F1 Ga1 S1 [P3m1], two-dimensional (2D) nanosheet, number of layers: 2 / HISS (remark: doubtful) / CBM depth below vacuum 2.85 eV
orthorhombic GeS, two-dimensional (2D) nanosheet, number of layers: 4 / LDA / CBM depth below vacuum 3.90 eV [measured: GeS (Pnma): electron affinity = 4.11 eV (photoemission ionisation energy minus band gap)]